DFT results

Mg2AuCu3 in R-3m
functional: SevenNet-l3i5 (machine-learned potential)
bulk modulus: 97 GPa

Fe in Fm-3m
functional: LDA
bulk modulus: 345 GPa
lab value: Fe (Im-3m): bulk modulus = 170 GPa (293 K)

3R-WS2 in R3m, #160
functional: LDA
bulk modulus: 73 GPa
lab value: WS2 (P63/mmc): bulk modulus = 61 GPa

γ-Si3N4
functional: CHGNet 0.3.0 (machine-learned potential)
bulk modulus: 245 GPa
lab value: bulk modulus = 290 GPa (cubic spinel (gamma), powder)

trigonal Cd3MgS3Se in P3m1, #156
functional: PBE
bulk modulus: 52 GPa

trigonal Zr5NbN6 in P-3m1, #164
functional: MACE-MPA-0 (machine-learned potential)
bulk modulus: 258 GPa

PtCo2Al6 in Immm
functional: PET-OMat-S (machine-learned potential)
bulk modulus: 119 GPa

cubic TiAs in Fm-3m, #225
functional: r²SCAN
bulk modulus: 126 GPa

cubic SrTiO3
functional: PBEsol
bulk modulus: 186 GPa
lab value: bulk modulus = 174.2 GPa (cubic perovskite, calculated from measured elastic constants)

cubic BaZrO3 in Pm-3m, #221, in the unit cell of BaMoO3
functional: PBEsol
bulk modulus: 264 GPa

orthorhombic Cd2MgZnTe4 in Aem2, #39
functional: PET-OMat-S (machine-learned potential)
bulk modulus: 36 GPa

cubic TiAgAl2 in Fm-3m, #225
functional: PET-OMat-S (machine-learned potential)
bulk modulus: 98 GPa